Simulation summary

ilmenite-type MnNiO$_{3}$ / r2SCAN+U / minimum splitting between the top two valence bands near the VBM 0.00 eV / hole effective mass in the lightest direction 1.62 m₀ / highest hole effective mass in any crystal direction 2.10 m₀ / splitting between the top two valence bands at the VBM 0.49 eV / magnitude of the exchange splitting of the conduction band edge 0.69 eV / energy separation between the VBM and the opposite-spin valence band edge 0.08 eV
PbCl2-type thorium(IV) sulfide in Pnma, No. 62 / r2SCAN+rVV10 / atomic volume 22.4 Å^3/atom [measured: volume = 22.25 Å³/atom (diffraction)]
BaNaP in P$\bar{6}$2m, No. 189 / HSE06 / atomic volume 28.3 Å^3/atom [measured: volume = 28.37 Å³/atom (diffraction)]
K3Si3B2O10Cl in P21212 / r²SCAN / E$_{form}$ -2.74 eV per atom
HfI3 in P63/mcm / r2SCAN+D4 / energy width ΔE of the transparent range above the lowest plasmon resonance 1.82 eV / width of the photon-energy interval showing hyperbolic behaviour 1.20 eV / C*$_{ab}$ 7 / L* 45 / a* (redness/greenness) -2 / CIELAB b* -7
SbCl4F in I-4 / r2SCAN+rVV10 with independent particles and HSE06's gap, at long wavelengths / Δn(ω→0) in the IPA 0.108 / index of refraction n(λ → ∞) at the independent-particle level 1.77
Pb$_{2}$NaSbS$_{4}$ in Cm, No. 8 / HSE06 / computed minimum direct band gap 1.61 eV
BePd in P2$_{1}$3, No. 198 / r²SCAN / atomic volume 11.5 Å^3/atom [measured: BePd (Pm-3m): volume = 11.13 Å³/atom (diffraction)]
TaO$_{4}$Cl in P321, No. 150 / r2SCAN+rVV10 / theoretical density 4.67 g/cc / energy above the lowest-energy combination of other phases 289 meV per atom / cohesion energy 5.10 eV per atom
Ca$_{3}$C$_{3}$Cl$_{2}$ in Cmcm, No. 63 / HSE06 / computed minimum direct band gap 2.08 eV
In$_{4}$Au$_{4}$Na in I422, No. 97 / r²SCAN / theoretical density 9.11 g/cc / energy above the lowest-energy combination of other phases 92 meV per atom / cohesion energy 2.95 eV per atom / total density of states (TDOS) at E$_{F}$ 0.22 per eV per atom
Mn$_{2}$YH$_{6}$ in F$\bar{4}$3m, No. 216 / r²SCAN / net magnetization 0.00 μB/atom
W$_{2}$PbBaO$_{8}$ in I$\bar{4}$, No. 82, temperature: 300 / r²SCAN / κ$_{L}$ along the highest-κ direction at 300 K (r2SCAN, BTE) 0.78 W m⁻¹ K⁻¹ / direction-averaged phonon thermal conductivity of the isotopically pure crystal at 300 K from the Boltzmann transport equation with r2SCAN 0.77 W m⁻¹ K⁻¹ / four-phonon contribution to the total scattering rate of heat-carrying phonons at 300 K (BTE, r2SCAN) 25 % / phonon mean-free-path at a normalised accumulated thermal conductivity of 0.5 at 300 K (Peierls–Boltzmann equation, r²SCAN) 1.4 nm
CuLiSb in F$\bar{4}$3m, No. 216, wavelength: 555, thickness: 10 / GGA-PBEsol / plasma energy (minimum over polarisation directions) 6.70 eV / ratio of the second-largest to the largest principal plasma energy 1 / energy width ΔE of the transparent range above the lowest plasmon resonance 0.47 eV / power reflection coefficient at 555 nm 63 % / localized surface plasmon resonance quality factor −ε$_{1}$/ε$_{2}$ at 555 nm 1.83 / L* 79
Th$_{2}$AsS in P6$_{3}$/mmc, No. 194 / r²SCAN / theoretical density 9.25 g/cc / energy above the lowest-energy combination of other phases 85 meV per atom / cohesion energy 6.16 eV per atom / total density of states (TDOS) at E$_{F}$ 0.63 per eV per atom
Bi$_{2}$LiNaTe$_{4}$ in R$\bar{3}$m, No. 166 / r²SCAN / theoretical density 6.32 g/cc / energy above the lowest-energy combination of other phases 8 meV per atom / cohesion energy 2.66 eV per atom